First-principles data

crystal & space group & case & lab value & method & volume [Å^3/atom] \\
\hline
MoTiN₂ & P3̄m1 & - & - & PET-OMat-S (machine-learned potential) & 9.9 \\
InAl3As4 & Cm & +1% uniaxial strain along [001] & - & GGA-PBEsol & 24.2 \\
BiIn & P4/nmm & -2.4% uniaxial strain parallel to [001] & unstrained BiIn (P4/nmm): volume = 29.88 Å³/atom (diffraction) & GGA-PBEsol & 28.9 \\
FePt2Ni & P4/mmm & -2.4% uniaxial strain along [001] & - & EAM (force field) & 12.7 \\
ordered Ga₀.₅Al₀.₅N & P3m1 & (112̄0) in-plane biaxial strain of +1.5% & - & PET-OMat-S (machine-learned potential) & 11.4 \\
ordered Cs₀.₅Na₀.₅Cl & R3̄m & - & - & PET-OMAD-S (machine-learned potential) & 30.3 \\
SnAuLu & P6₃mc & pressurized to 4.5 GPa & SnAuLu (F-43m) at ambient pressure: volume = 23.58 Å³/atom (diffraction) & GGA-PBEsol & 21.1 \\
ordered In₀.₅Ga₀.₅ & Pm3̄m & - & - & GGA-PBE & 23.7 \\
Co₆WAl & P6̄m2 & - & - & PET-OMat-S (machine-learned potential) & 11.4 \\
ordered Ge₀.₅Si₀.₅O₂ & P4̄2₁m & (001) in-plane biaxial strain of +1% & - & GGA-PBEsol & 8.7 \\
AlSb & F-43m & +4.5% biaxial strain in the (111) plane & unstrained AlSb (F-43m): volume = 28.86 Å³/atom (diffraction) & MACE-MPA-0 (machine-learned potential) & 31.8 \\
kalininite (Cr₂ZnS₄) & - & (001) in-plane biaxial strain of -1.6% & unstrained Cr2ZnS4 (Fd-3m): volume = 17.78 Å³/atom (diffraction) & GGA-PBE & 17.7 \\